Crystal & Space group & Case & Theory & Result & measured \\
\hline
intermetallic Mn$_{2}$FeCo & I4/mmm, No. 139 & (100) surface plane, d$_{slab}$ = 3.4 Å & HSE06 & average DOS within approximately ±0.2 eV of the Fermi level 0.232 states/eV per atom; spin polarization near E$_{F}$ 4.23 %; largest single-site spin moment (m$_{max}$) 4.035 μB & - \\
intermetallic Zr$_{3}$Sn & Cmcm, No. 63 & - & r2SCAN & length of lattice vector a 6.702 Å; lattice parameter b 10.30 Å; lattice parameter c 5.181 Å; density ρ 7.288 g/cm3; average nearest-neighbor distance 2.989 Å; shortest nearest-neighbor distance 2.976 Å & - \\
Ta10W & C2/m & - & HSE03 & average DOS within approximately ±0.4 eV of the Fermi level 1.054 states/eV per atom & - \\
CsKCd$_{2}$P$_{2}$ (cesium potassium cadmium phosphide) & C2/m, No. 12 & - & HSE06 & length of lattice vector a 7.659 Å; lattice parameter b 4.423 Å; lattice parameter c 10.83 Å; density ρ 4.152 g/cm3; average nearest-neighbor distance 2.940 Å; mean interatomic distance between potassium and its 12 nearest neighbouring atoms 3.582 Å & - \\
PbMg$_{2}$SiP$_{4}$ & I$\bar{4}$, No. 82 & - & PBEsol & effective mass of electrons 0.34 m₀ & - \\
Bi$_{2}$MoO$_{6}$ (bismuth molybdenum oxide) & C2/m, No. 12 & - & r2SCAN & cell volume per atom 13.8 Å³/atom & Bi2MoO6 (Pca21): volume = 13.64 Å³/atom (diffraction) \\
Bi3InTe6 & Cmc21 & (110) surface, 9.6 Å film & PBEsol & E$_{surf}$ 0.04 J m-2 & - \\
Cd4Hg3S5Se2 & Cm & Cl substituting for Se (next to 3 Cd and 1 Hg), 1 in 6 & HSE06 & calculated largest gap near E$_{F}$ 0.242 eV; calculated ε(lowest unoccupied) − ε(highest occupied) 0.000 eV & - \\
Rb$_{2}$CdZn$_{2}$S$_{4}$ (rubidium cadmium zinc sulfide) & C2/m, No. 12 & (010) surface plane, d$_{slab}$ = 7.7 Å & r2SCAN & EA 2.89 eV & - \\
Ba2Ga3Si & P-6m2 & (11-20) surface, 8.6 Å film & PBEsol & vacuum work function 3.21 eV & - \\
VNi3 & P63/mmc & (0001) surface, 8.2 Å film & HSE06 & calculated VBM–CBM gap 0.00 eV & - \\
MnSeF & P3m1, No. 156 & 2D sheet, 1-layer & HSE06 & net magnetization 1.33 μB/atom & - \\